Computed values

thallium chromium hafnium selenide TlCrHfSe<sub>4</sub> (No. 10)
functional: r2SCAN+rVV10
energy above hull: 17 meV/atom
cohesive energy: 4.43 eV/atom
density: 6.57 g/cm³
formation energy with spin-orbit coupling: -1.040 eV/atom

NaNb4(PO4)6 (R-3)
functional: DFT (r2SCAN)
electrons per atom (filled shells, Nb 4d): 2.6
band centre from the valence band top (filled shells, Nb 4d): -6.15 eV
electrons per atom (filled shells, P 3p): 1.0
band centre from the valence band top (filled shells, P 3p): -8.69 eV
electrons per atom (filled shells, O 2p): 4.9
band centre from the valence band top (filled shells, O 2p): -6.34 eV

Tm2Ni2Sn (P4/mbm)
functional: DFT (r2SCAN)
remark: metallic, and in good metals electrons carry most of the heat
electronic thermal conductivity by Wiedemann Franz at 300 K: 29 W/(m K)
bulk over shear modulus: 2.44
longitudinal sound speed: 3.89 km/s
transverse sound speed: 2.01 km/s
mean sound speed: 2.25 km/s
Debye temperature: 252 K
minimum lattice thermal conductivity: 0.62 W/(m K)

CrB-type ThCo
functional: DFT (r2SCAN)
volume: 20.4 Å³/atom
experimental value: volume 21.16 Å³/atom (diffraction)